ordered Ge₀.₂Si₀.₈C (Cm) (uniaxial [010] strain of +1.5%) was studied in HSE06@PBE, where its computed band gap equals 2.3 eV.

In4SbN3 (P-43m) was studied in HSE, where its computed band gap equals 0.0 eV.

Within GGA-PBEsol, NaNbO₃ (sodium niobate) (P4mm) is found to have a computed band gap of 1.7 eV. As measured, NaNbO3 (Pbcm) has a band gap of 3.4 eV (photoconductivity).

AlCoRhTi (Pmmm) was studied in LAK, where its computed band gap equals 0.0 eV.

Hf₃N₄ (hafnium(IV) nitride) (I4̄3d) was studied in HSE06@PBE, where its computed band gap equals 3.0 eV. Measurements on Hf3N4 (cubic (c-Hf3N4), I-43d) find a band gap of 1.8 eV.

Within PBE+D3, δ-HAlO₂ (Pmn2₁) (under an applied pressure of 2.5 GPa) is found to have a computed band gap of 6.1 eV.

Within GGA-PBEsol, GeSi₁₁ (Cm) is found to have a computed band gap of 0.3 eV.

Within GW (G0W0 from PBE), cubic potassium niobate (uniaxially strained by -2.4% along [111], zero transverse strain) is found to have a computed band gap of 2.4 eV.

ordered In₀.₅Ga₀.₅N (P4̄m2) was studied in PBE0@PBE, where its computed band gap equals 2.0 eV. When In0.5Ga0.5N (alloy, wurtzite, P63mc) is measured, the band gap is 1.75 eV (film, 295 K, optical absorption).

Within r²SCAN, WTiCO (R3m) is found to have a computed band gap of 0.0 eV.

Within optB88-vdW, MgZn2O3 (Cc) (-4.5% uniaxial strain along [001]) is found to have a computed band gap of 1.8 eV. Experimentally, MgZn2O3 (alloy, P63mc) has a band gap of 3.99 eV (film, optical transmission).

Within HSE, Al₄GaBN₆ (P3m1) is found to have a computed band gap of 4.8 eV.

K₂SeBr₆ (potassium hexabromoselenate) (Fm3̄m) (biaxially strained by +0.5% in the (001) plane) was studied in GGA-PBEsol, where its computed band gap equals 1.5 eV.

Within GGA-PBEsol, Zr2CN (P4mm) is found to have a computed band gap of 0.0 eV.

Bi₂TlRbO₄ (C2) (uniaxial [100] strain of +1%) was studied in GGA-PBE, where its computed band gap equals 2.1 eV.

TiTa5Al2C4 (P3m1) (-0.8% uniaxial strain along [11-20]) was studied in DFT-LDA, where its computed band gap equals 0.0 eV.